Simulation summary

Cl3MgRb in Pm-3m, #221, biaxially strained by -1% in the (110) plane
functional: HSE06
calculated VBM–CBM gap: 5.71 eV

IrNiPt2 in Pmmm, #47
functional: r²SCAN
calculated VBM–CBM gap: 0.00 eV

Ba2GaO4 in I4/mmm
functional: AM05
calculated VBM–CBM gap: 0.00 eV

F6GaSb in R-3, #148, in the unit cell of SbAlF6
functional: r²SCAN
calculated VBM–CBM gap: 4.31 eV

Ti2MoNi in Fm-3m, on the lattice of Ti2MoAl
functional: HSE06
calculated VBM–CBM gap: 0.00 eV

Cu4In in I4/m, #87
functional: GGA-PBEsol
calculated VBM–CBM gap: 0.00 eV

MgLa2ZrO6 in R-3, on the lattice of MgLa2TiO6
functional: HSE06
calculated VBM–CBM gap: 6.27 eV

Ge2PbSSeTe in I4mm, #107, in the unit cell of Sn2PbSSeTe
functional: revTPSS
calculated VBM–CBM gap: 0.81 eV

Al6Hf2Y in P6/mmm, #191
functional: HISS
calculated VBM–CBM gap: 0.00 eV

Na2Pd3Se4 in Fmmm, #69
functional: HISS
calculated VBM–CBM gap: 1.33 eV

BaGeS2 in Pm, #6
functional: HSE06
calculated VBM–CBM gap: 1.63 eV

CdMg2Se2Te in Cmc21, #36, -3% [100] uniaxial strain
functional: DD-RSH-CAM+SOC
calculated VBM–CBM gap: 3.10 eV

BiGaOSc2 in P4/mmm, #123
functional: HSE06
calculated VBM–CBM gap: 0.00 eV

AgAlS3Zn in Cm, #8, in the unit cell of AgZnGaS3
functional: sX-LDA
calculated VBM–CBM gap: 2.08 eV

GeSi in Iba2
functional: HSE06
calculated VBM–CBM gap: 0.00 eV
experiment: Si0.5Ge0.5 (alloy, amorphous): optical gap 1.45 eV (film, hydrogenated a-Si,Ge:H, about 50 at.% Ge, glow discharge, Tauc plot)

HfZrPtS6 in P3m1, +0.75% biaxial strain in the (0001) plane
functional: r2SCAN+D3(BJ)
calculated VBM–CBM gap: 0.88 eV

InB4N2As3 in R3m
functional: TASK
calculated VBM–CBM gap: 0.00 eV

AlAsC2W4 in P-6m2, #187
functional: LDA
calculated VBM–CBM gap: 0.00 eV

Nb11Os in Immm, #71
functional: HSE06
calculated VBM–CBM gap: 0.00 eV

YLuInF7 in Amm2, on the lattice of LuScInF7
functional: r²SCAN
calculated VBM–CBM gap: 4.02 eV

brownmillerite In2O5Sr2 in Ima2, #46
functional: SCAN+rVV10
calculated VBM–CBM gap: 1.35 eV

CdS2Sn in C2/m, #12
functional: HSE06
calculated VBM–CBM gap: 0.36 eV

K2CdBr2Cl2 in C2/m, -0.75% biaxial strain in the (001) plane
functional: LAK
calculated VBM–CBM gap: 4.11 eV

Fe2Ni3Pd in P4/mmm
functional: HSE06
remark: doubtful: it relaxed to a cell whose proportions differ from the given one's by over 8%
calculated VBM–CBM gap: 0.00 eV

beta-P2W, +4.5% shear deformation between [010] and [100]
functional: AM05
calculated VBM–CBM gap: 0.00 eV
experiment: unstrained P2W (Cmc21): band gap 0 eV (a metal, no gap)

Mo4Pt in R-3m, #166
functional: v2-sregTM
calculated VBM–CBM gap: 0.00 eV

MoNbSSe3 in P3m1, #156
functional: HISS
calculated VBM–CBM gap: 0.00 eV

Cs2F6LiNa3 in C2, #5
functional: HSE06
calculated VBM–CBM gap: 8.12 eV

Ge3Si4Sn in Cm, #8, biaxially strained by -3% in the (001) plane
functional: HSE06
remark: doubtful
calculated VBM–CBM gap: 0.32 eV

Ag5Ti3 in Amm2, #38
functional: HSE12
calculated VBM–CBM gap: 0.00 eV

C5Ti4 in I4/m, #87, in the unit cell of Ti4O5
functional: LDA
calculated VBM–CBM gap: 0.00 eV

Si6TaTiW in Fmm2, #42
functional: HSE06
calculated VBM–CBM gap: 0.00 eV